{"formula": "NaAlTe2", "sg": "I-42d", "xc": "PET-OMat-S (machine-learned potential)", "remark": "doubtful: it relaxed to a cell whose proportions differ from the given one's by over 8%", "minimum optical phonon frequency ω_min at the Γ point (imaginary modes negative) [cm⁻¹]": 36.33}
{"formula": "CsAgS3", "sg": "C2/c", "case": "+1% isotropic strain within the (001) plane", "xc": "DFT-r2SCAN", "remark": "doubtful", "direction-averaged hole mass mh (harmonic mean) [m_e]": 2.007}
{"formula": "SbAlPAs", "sg": "Cm", "xc": "SCAN+rVV10", "E_form [eV/atom]": -0.11}
{"formula": "CuGeSiP3", "sg": "Cm", "case": "-0.75% biaxial strain in the (100) plane", "xc": "PET-OMat-S (machine-learned potential)", "strain-induced change in total energy [meV/atom]": 1.227, "average of the two in-plane principal stresses (tension taken as positive) [GPa]": -1.350}
{"formula": "MnRh2Al4", "sg": "P4/mmm", "xc": "BLYP", "DOS within ~0.4 eV of EF [states/eV per atom]": 0.498, "largest single-site spin moment (m_max) [μB]": 2.047}
{"formula": "Ba3Al2In4", "sg": "C2/m", "xc": "AM05", "DOS within ~0.2 eV of EF [states/eV per atom]": 0.497}
{"formula": "Ag3AlB8", "sg": "P6/mmm", "xc": "TPSS", "DOS within ~0.4 eV of EF [states/eV per atom]": 0.229}
{"formula": "Nb3SnS5Se3", "sg": "P3m1", "case": "pressure: 0.5 GPa", "xc": "DFT-HSE06", "DOS within ~0.4 eV of EF [states/eV per atom]": 0.383}
{"formula": "Hf2ZrVN4", "sg": "Pmmm", "case": "pressure: 6 GPa", "xc": "DFT-r2SCAN", "volume [Å³/atom]": 11.0}
{"formula": "cassiterite (stannic oxide)", "case": "uniaxially strained by +0.8% along [110]", "xc": "DFT-r2SCAN", "volume [Å³/atom]": 12.2, "experiment": "unstrained SnO2 (P42/mnm): volume 11.91 Å³/atom (diffraction)"}
{"formula": "Y3MoO6", "sg": "R-3", "xc": "DFT-PBEsol", "remark": "doubtful: a missing or small moment may come from starting with too little spin, or none", "E_form [eV/atom]": -3.08}
{"formula": "CrFe2Si3", "sg": "Cmmm", "xc": "PET-OMat-S (machine-learned potential)", "remark": "without LO-TO splitting", "top zone-centre optical mode [cm⁻¹]": 451}
{"formula": "Cu2CdSiSe4", "sg": "I-42m", "xc": "DFT-r2SCAN", "calculated energy band gap [eV]": 0.75}
{"formula": "Fe2Pt5Ni2Si", "sg": "P4/mmm", "xc": "DFT-r2SCAN", "magnetization M [Bohr magnetons per atom]": 0.93}
{"formula": "BaCaScNbO6", "sg": "R3", "xc": "SOGGA", "remark": "doubtful: it includes the strain energy of another functional's geometry", "E_form [eV/atom]": -3.16}
{"formula": "PdPbS4", "sg": "P2/m", "xc": "rev-vdW-DF2", "volume [Å³/atom]": 19.6}